| crystal | space group | case | functional | result | experiment |
|---|---|---|---|---|---|
| ScPt$_2$Al | #194 | - | DFT (PBEsol) | density 11.48 g/cm³; states at Fermi level 0.65 per eV per atom | - |
| TlVCl$_3$ | #194 | - | DFT (r2SCAN) | density 4.81 g/cm³; energy above competing phases -31 meV/atom; cohesive energy 3.66 eV/atom | - |
| Sr$_7$Co$_2$O$_{10}$ | #71 | double counting: following, kelvin: 600 | PBEsol+DMFT at 600 K, paramagnetic | paramagnet's gap by DMFT 1.5 eV; paramagnet's largest lasting local moment along one axis by DMFT 3.6 μB; largest instantaneous local moment along one axis by DMFT 3.65 μB | - |
| SnSeS | #186 | - | r2SCAN+rVV10 | formation energy -0.47 eV per atom | - |
| Cu3Au-type VPt$_3$ | - | - | DFT (PBE) | shear modulus 108.7 GPa; Young's modulus 283 GPa | - |
| La$_5$Cu$_3$O$_{11}$ | #123 | - | DFT (PBE) | density 6.68 g/cm³; cohesive energy 5.89 eV/atom; states at Fermi level 0.18 per eV per atom | - |
| Sr$_2$InTaO$_6$ | #148 | - | r2SCANh | calculated least direct gap 5.91 eV; density 7.05 g/cm³; energy above competing phases 5 meV/atom | Sr2InTaO6 (P21/c): band gap 3.84 eV (powder, diffuse reflectance) |
| Sc$_2$Pt$_5$In$_4$ | #156 | - | PBEsol, quasi-harmonic to first order | mean linear thermal expansion at 300 K by PBEsol 13.7 10⁻⁶/K; mean linear thermal expansion from 300 to 1000 K by PBEsol 14.1 10⁻⁶/K; mean Grüneisen parameter at 300 K by PBEsol 2.60 | - |
| Na2CuGaP2 | Ibam | - | r2SCAN+rVV10 | volume 17.9 Å³ per atom | - |
| NbOCl$_2$ | #14 | - | hybrid DFT (HSE06) | calculated band gap 1.74 eV | - |
| BeO | #58 | - | DFT (r2SCAN) | calculated least direct gap 8.38 eV | BeO (P63mc): band gap 10.4 eV |
| Li$_2$Eu$_2$BiSb | #11 | - | DFT (r2SCAN) | net magnetic moment 2.33 μB per atom | - |
| Rb$_2$CuTi$_2$F$_{12}$ | #4 | - | r2SCAN+U | formation energy -3.24 eV per atom | - |
| Fr2PdBr4 | I4/mmm | - | DFT (r2SCAN) | formation energy -1.35 eV per atom | - |
| Mg$_3$PoSe$_2$ | #36 | - | r2SCAN+rVV10 | volume 29.2 Å³ per atom | - |
| BaCd(CO$_3$)$_2$ | #167 | - | an optimally tuned hybrid with spin-orbit coupling | calculated band gap 7.24 eV | - |
| GdPd$_2$Si | #62 | - | DFT (r2SCAN) | largest atomic moment 7.08 μB; magnetisation 1.18 T; size of the spin polarisation at Fermi level 23 %; lead of parallel spins over the best other order 5 meV per magnetic atom | - |
| Cu$_2$MnAl Heusler alloy | - | - | DFT (r2SCAN) | net magnetic moment 0.94 μB per atom | saturation moment per atom 1 μB (extrapolated to 0 K) |
| RbAuTiTe$_3$ | #11 | - | r2SCAN+rVV10 | density 6.64 g/cm³; energy above competing phases 15 meV/atom; cohesive energy 3.62 eV/atom | - |
| Sr$_2$FeO$_3$Br | #129 | - | r2SCAN+rVV10 | volume 16.6 Å³ per atom | volume 16.72 Å³/atom (diffraction) |
| Tl4Ca3O9 | C2/m | - | hybrid DFT (HSE06) | volume 13.8 Å³ per atom | - |
| LiMnRuBr$_6$ | #5 | - | r2SCAN+U+rVV10 | calculated least direct gap 0.45 eV | - |
| Nd$_4$ZnGa$_3$ | #229 | - | DFT (r2SCAN) | volume 25.1 Å³ per atom | - |
| Hg$_4$S$_3$ | #5 | - | HSE06+D3 | calculated least direct gap 2.01 eV; calculated band gap with spin-orbit coupling 1.81 eV; density 9.05 g/cm³; energy above competing phases 21 meV/atom | - |